Calculated properties

Experimentally, undoped CuCNS (P63mc) has a band gap of 3.6 eV. When W substituting for Cu in CuCNS in P63mc (1 in 8) is calculated with AM05 (remark: doubtful: the moment doesn't fit the electron count, so bands are partly filled on this k-mesh), the calculated largest gap near EF is 0.546 eV and the calculated E_gap (HOMO-LUMO) is 0.000 eV. We ran HSE06 hybrid DFT on Al3Pt2Rh in No. 123 (remark: doubtful: it includes the strain energy of another functional's geometry) and found that its E_form is -1.17 eV/atom. We ran OFR2 on AlB2-type HfB2 and found that its density of states N(E) averaged over approximately EF ± 0.4 eV is 0.099 states/eV per atom. We ran HISS+SOC on the (100) surface plane of CuPd2Hf in No. 139 (9.8 Å thick layer) and found that its work function is 4.10 eV. We ran DFT (PBEsol) on gold-site cadmium (CdAu) in AgAu in No. 187 (5.56% Cd-doped) and found that its density of states N(E) averaged over approximately EF ± 0.4 eV is 0.312 states/eV per atom. We ran HSE06 hybrid DFT on iridium-site silver (AgIr) in PtIrCaSi2 in No. 67 (1 in every 6 substituted) (remark: doubtful) and found that its substitution energy is 2.53 eV. When the neutral gold vacancy (VAu) (next to 4 Au and 4 Sn) in Sn2Au9Ca3 in No. 12 (28-atom simulation cell) is calculated with optB88-vdW, the density of states N(E) averaged over approximately EF ± 0.4 eV is 0.380 states/eV per atom. We ran r²SCAN+SOC on the (11-20) surface plane of GaZn2CuY4 in No. 166 (12.4 Å thick layer) and found that its density of states N(E) averaged over approximately EF ± 0.2 eV is 0.777 states/eV per atom. When UCs2I4Br2 in No. 139 is calculated with PET-OMat-S (machine-learned potential) (remark: doubtful: the cell and its end members may not have kept one structure), the E_mix (ref. Cs2UBr6 and Cs2UI6, both Fm-3m) is 0.637 meV/atom. We ran DFT (PBEsol) on GaAl3BAs5 in Imm2 and found that its lowest zone-centre optic mode frequency (negative when imaginary) is 61.03 cm-1. We ran DFT (PBEsol) on ordered CdTe0.25Se0.75 in No. 215 and found that its directional harmonic mean hole mass ⟨1/mh*⟩⁻¹ is 0.121 m₀, its highest zone-center phonon frequency of the computed cell is 178.4 cm-1 and its E_mix (ref. CdSe and CdTe, both F-43m) is 10.55 meV/atom. We ran SevenNet-l3i5 (machine-learned potential) on aluminum-site zinc (ZnAl) in AlInAsSb in No. 160 (1 in every 7 substituted) and found that its substitution energy is 0.07 eV.